compound & symmetry & system & functional & remark & highest optical phonon frequency at Γ [1/cm] & experimental value \\
\hline
GeBi2Te4 & #166 & -3.6% strain along the [1-100] axis, no transverse cell relaxation & r2SCAN+rVV10 & without LO-TO splitting & 160 & unstrained GeBi2Te4 (R-3m): highest zone-centre phonon = 159.8 cm⁻¹ (single crystal, 4 K, Raman scattering) \\
PbAgF6 & #2 & - & PBEsol & without LO-TO splitting & 498 & - \\
Mo2MgO4 & #227 & at a pressure of 9 GPa & HSE06 & without LO-TO splitting & 812 & - \\
InAgSr & #44 & -1.5% equibiaxial strain in (001) & r2SCAN & without LO-TO splitting & 140 & - \\
AuSr2P & #160 & - & r2SCAN & without LO-TO splitting & 221 & - \\
YbCo2 & Fd-3m & - & SOGGA & doubtful; without LO-TO splitting & 310 & - \\
NbBaP2O8 & #12 & under uniaxial strain of +0.75% in the [100] direction & MACE-MPA-0 (machine-learned potential) & without LO-TO splitting & 1104 & - \\
KScS2 & R-3m & - & r2SCAN & without LO-TO splitting & 336 & - \\
Ga4In2PSb5 & P3m1 & +1.2% biaxial strain in the (11-20) plane & MACE-MPA-0 (machine-learned potential) & without LO-TO splitting & 321 & - \\
Ti5Pt & Cmmm & - & HSE06 & without LO-TO splitting & 296 & - \\
Al4Ag & #166 & under uniaxial strain of +1% in the [11-20] direction & EAM (force field) & without LO-TO splitting & 289 & - \\
TaNbPt2 & C2/m & +0.8% biaxial strain in the (001) plane & PBEsol & without LO-TO splitting & 223 & - \\
MgYIr2Ga2 & P-3m1 & - & SevenNet-0 (machine-learned potential) & without LO-TO splitting & 262 & - \\
ordered Hg0.375Cd0.625S & #160 & - & r2SCAN & without LO-TO splitting & 292 & - \\
ZrC & #191 & in the ZrO lattice & SevenNet-0 (machine-learned potential) & without LO-TO splitting & 864 & - \\
NaKCsP & #164 & - & vdW-DF3-opt2 & doubtful: it relaxed to a cell whose proportions differ from the given one's by over 8%; without LO-TO splitting & 182 & - \\